rhombohedral antimony triiodide was studied in r²SCAN+D3, where its cell length a equals 7.452 Å and its unit cell dimension c equals 20.821 Å. As measured, it has a = 7.466, c = 20.89 Å (BiI3 type, rhombohedral, hexagonal axes).
PbCu2O2 (C2/c) was studied in r²SCAN+D3, where its cell length a equals 8.072 Å, its b-axis length equals 8.220 Å, its unit cell dimension c equals 6.021 Å and its unit-cell angle β equals 132.92 degrees. In experiments on it, a = 8.223, b = 8.289, c = 6.015 Å (diffraction, on the paper's own axes).
Within r²SCAN+D3, CsBa2SnS4Cl (P21/c) is found to have a cell length a of 9.988 Å, a b-axis length of 8.840 Å, a unit cell dimension c of 12.561 Å and a unit-cell angle β of 90.78 degrees.
Within MS2, BaSrTi2O6 (Fm-3m) is found to have a cell length a of 7.896 Å.
Within revPBE, 211 MAX phase vanadium aluminum carbide is found to have a cell length a of 2.919 Å and a unit cell dimension c of 13.201 Å. Experiment gives V2AlC (P63/mmc) a = 2.914, c = 13.141 Å (polycrystal, powder X-ray diffraction).
β-Ag8SnSe6 was studied in LDA (remark: it relaxed far from the starting structure), where its cell length a equals 7.894 Å, its b-axis length equals 7.546 Å and its unit cell dimension c equals 10.712 Å. In the lab, Ag8SnSe6 (Pmn21) shows a = 7.917, b = 7.822, c = 11.045 Å (on the paper's own axes).
cubic sodium chlorate was studied in LDA, where its cell length a equals 6.375 Å. In the lab, it shows a = 6.55 Å (NaClO3 type).
Within PBE+D3, Cs2Hg6S7 (P42nm) is found to have a cell length a of 14.067 Å and a unit cell dimension c of 4.184 Å. Measurements on Cs2Hg6S7 (P42nm) find a = 14.063, c = 4.189 Å (tetragonal, 215 K).
Within rev-vdW-DF2, galena (PbS) (Fm-3m) is found to have a cell length a of 5.965 Å. In experiments on PbS (Fm-3m), a = 5.936 Å (cubic, 299 K).
Within PBE0, terbium vanadate (I41/amd) is found to have a cell length a of 7.159 Å and a unit cell dimension c of 6.276 Å. As measured, TbVO4 (I41/amd) has a = 7.166, c = 6.317 Å (zircon, powder x-ray diffraction).
rock-salt cesium hydride was studied in r2SCAN, where its cell length a equals 6.376 Å. Measurements on it find a = 6.39 Å (rock salt).
Within LDA, Rb2In2(Te4O10)(TeO3)2 (P-1) is found to have a cell length a of 5.710 Å, a b-axis length of 7.383 Å, a unit cell dimension c of 10.920 Å, an α of 79.24 degrees, a unit-cell angle β of 89.48 degrees and a γ of 70.75 degrees.
Within BEEF-vdW, Heusler Co2TiSn (Fm-3m) is found to have a cell length a of 6.111 Å. Experimentally, it has a = 6.067 Å (diffraction).
Within r2SCAN, LaCuOS (P4/nmm) is found to have a cell length a of 3.977 Å and a unit cell dimension c of 8.524 Å. As measured, it has a = 3.999, c = 8.522 Å (polycrystal, X-ray diffraction).
Within AM05, Pd2Ga (Pnma) is found to have a cell length a of 5.449 Å, a b-axis length of 4.046 Å and a unit cell dimension c of 7.762 Å. As measured, it has a = 5.483, b = 4.056, c = 7.786 Å (295 K, diffraction, on the paper's own axes).
Heusler Ru2MnGe was studied in revPBE+D3, where its cell length a equals 5.924 Å. When it is measured, a = 5.985 Å (powder).
Within HSE06+D3, KEuSiS4 (P21) is found to have a cell length a of 6.387 Å, a b-axis length of 6.512 Å, a unit cell dimension c of 8.370 Å and a unit-cell angle β of 108.11 degrees.
Within PBEsol, ammonium chloride phase III is found to have a cell length a of 3.783 Å.
Within r²SCAN0, NaYTe4O10 (P42/nbc) is found to have a cell length a of 8.942 Å and a unit cell dimension c of 13.318 Å. Measurements on it find a = 8.934, c = 13.485 Å (298 K, diffraction).
otavite (cadmium carbonate) was studied in optB86b-vdW, where its cell length a equals 4.974 Å and its unit cell dimension c equals 16.186 Å. Experiment gives CdCO3 (R-3c) a = 4.96, c = 16.33 Å (G0_1 type).
Within RPBE, Ce7Ni3 (P63mc) is found to have a cell length a of 9.731 Å and a unit cell dimension c of 6.092 Å.
Y2Fe14B (P42/mnm) was studied in PBEsol, where its cell length a equals 8.488 Å and its unit cell dimension c equals 11.704 Å. In the lab, it shows a = 8.758, c = 12.005 Å (diffraction).
roquesite (copper indium sulfide) was studied in PBE, where its cell length a equals 5.579 Å and its unit cell dimension c equals 11.238 Å. Measurements on CuInS2 (I-42d) find a = 5.523, c = 11.125 Å (single crystal, powder X-ray diffraction).
Within PBEsol, indium(III) fluoride (R-3c) is found to have a cell length a of 5.398 Å and a unit cell dimension c of 14.495 Å. In the lab, InF3 (R-3c) shows a = 5.419, c = 14.43 Å (VF3 type).